DFT results

formula  space group  system  method  remark  calculated band gap [eV]  experiment
CO2  P6322  -  HSE06  -  7.73  -
Ca2Ga2O5  Ima2, No. 46  -2% biaxial strain in the (001) plane  evGW0@r²SCAN  -  4.90  -
ordered Sn1.25Ge0.75Pb  P3m1, No. 156  -  r2SCAN  -  0.00  -
Ca4Zr4O11  Amm2, No. 38  on the lattice of Sr4Zr4O11  HSE06  -  1.07  -
Zn3Al3Si2TaO14  P321, No. 150  -  GW (G0W0 from HSE06)  -  6.16  -
Tl2MnF4  I4/mmm, No. 139  on the lattice of Cs2MnF4  LDA+U  -  1.96  -
rock-salt InSe  Fm-3m  at 1.5 GPa  HSE12s  -  0.00  InSe (rhombohedral, R3m) at ambient pressure: band gap = 1.32 eV (indirect)
C24H56BiI9N4  P-1, No. 2  -1.5% uniaxial strain along [010]  HSE06  -  2.92  unstrained C24H56BiI9N4 (P-1): optical gap = 1.58 eV (absorption onset)
Nb6AlSn  Pm-3  -  HSE03  -  0.00  -
TiRuNi3In3  Amm2, No. 38  -  r2SCAN  -  0.00  -
SrVF6  R-3m, No. 166  -  HSE06  -  3.25  -
Hf2GeSi2  P4/mbm, No. 127  -  OFR2  -  0.00  -
SrLi2Ni  Cmcm, No. 63  on the lattice of SrLi2Pd  PBEsol  -  0.00  -
Cr2CN  Pmma, No. 51  -  r2SCAN  -  0.00  -
CoVAl  I4mm, No. 107  -  PBEsol+DMFT  -  0.00  -
Ti6Al2O  P-3m1  at 9 GPa  HSE06  -  0.00  -
Cs2NaGaBr6  Fm-3m, No. 225  on the lattice of Cs2NaInBr6  DD-RSH-CAM  -  4.10  -
C10H10F6ClN2P  C2/m  +1.5% shear strain between [100] and [010]  HSE06+D3  doubtful: the differences between the cells may be largely numerical noise or rounding  5.47  -
PrIrSi  P4/nmm, No. 129  -  HISS  -  0.00  -
Fe3Ge  Fm-3m  spins ferromagnetic  LDA  -  0.00  -
Cd5HgS3Te3  Cm, No. 8  -  HSE06  -  1.11  -
dimanganese trisulfide  R-3c, No. 167  -  HSEsol  -  0.00  -
C18H12N2S2  P-1, No. 2  at 2 GPa  HSEsol  -  0.67  -
Ni2AuAgSb4  P2/m, No. 10  -  PBEsol+DMFT  -  0.00  -
CuZnGaSe3  Cm, No. 8  -  LDA  -  0.00  -
MgMnRhPt  F-43m, No. 216  -  HSE06  -  0.00  -
Mg3Pb3Se2Te4  P3m1  -  PBEsol+U  -  0.49  -
Cu2Ni3Sn2  C2/m, No. 12  at 9 GPa  vdW-DF2  -  0.00  -
TiV4W  F-43m, No. 216  -  HSE06  -  0.00  -
CdSiP2  I-42d  +0.75% biaxial strain in the (001) plane  LDA  -  1.18  unstrained CdSiP2 (chalcopyrite, I-42d): band gap = 2.2 eV (0 K)
Sb2Ga2SSe5  P-3m1  -  rev-vdW-DF2  -  0.00  -
Tl2PbGe2Te4  C2/m, No. 12  -  HSE06  -  0.67  -